Simulation summary

Compound  Space group  System  Theory  G [GPa]  Elastic modulus (E) [GPa]  experiment
SrY₂Al₂O₇  I4/mmm  -  r2SCAN  119.1  295  -
VO(OH)  Pca2₁  -  r²SCAN+rVV10  95  240  -
WB₃P₅  P3m1  -  r2SCAN  140.9  329  -
LuRu₃B₂  P6/mmm  -  r2SCAN  114  295  -
CoNi2Be5  P4/mmm  -  r2SCAN  131  316  -
CrMn  Pm-3m  -  r2SCAN  63  151  -
NaBH₄  F-43m  -  PBE  6.8  18  -
PbMgGe₂O₆  C2/c  -  r²SCAN+rVV10  53  137  -
C14 LaOs₂  -  -  r2SCAN  17  48  -
Ti₅Al₂B₄  Immm  -  r2SCAN  142  333  -
La₂Be₃N₂  Cmmm  -  r2SCAN  54  137  -
WCoSi  Pnma  -  r2SCAN  135  348  -
Sc₄ZrTl₃  I4/mcm  -  r2SCAN  39  101  -
Sr₃PbO₄  Pm-3m  -  r2SCAN  54  137  -
Y₂NiN₂  I4/mmm  -  r2SCAN  91.2  228  -
alpha-GeTe  -  -  r2SCAN  24  57  shear modulus = 20 GPa (resonant ultrasound spectroscopy at room temperature), Young's modulus = 50.9 GPa (resonant ultrasound spectroscopy at room temperature)
BaBe(OH)₄  P-1  -  r²SCAN+rVV10  15  40  -
Ti₂Pd₄Ge₃  Amm2  -  PBE  40  111  -
BaNbO₂(OH)₃  P1  -  r²SCAN+rVV10  38  94  -
full-Heusler ScPd₂Pb  -  -  r2SCAN  27  77  -
TiCuAl  Amm2  no spin  r2SCAN  84  209  -
LuNi2B2C  I4/mmm  -  r2SCAN  83.6  221  -
Eu₃Ta₂O₃N₄  I4/mmm  -  PBE  84  215  -
Li3PS4  Pmn21  -  r2SCAN  14.7  38  Li3PS4 (amorphous): Young's modulus = 17 GPa (75Li2S-25P2S5 glass, approximate, compression stress-strain curve)
GdNi₂B₂C  I4/mmm  -  r2SCAN  80.1  211  -
Au₄Ti₅N₄  R-3m  -  r2SCAN  74.1  198  -
Tl₂Cl₃  R-3  -  r²SCAN+rVV10  4  12  -
Rb₃Au₃PbTe  R3m  -  r²SCAN+rVV10  10  26  -
B2 TiOs  Pm-3m  -  PBE  134  341  -
TlHgCl₃  Pnma  -  r²SCAN+rVV10  8  21  -
GdPdZnGa₃  Cmcm  -  r²SCAN+rVV10  50  128  -
BeAl₂O₄  P6₃mc  -  r2SCAN  166  403  BeAl2O4 (Pnma): Young's modulus = 446 GPa; BeAl2O4 (olivine, Pnma): shear modulus = 158.58 GPa (298 K, Hill average from single-crystal constants, ultrasonic pulse)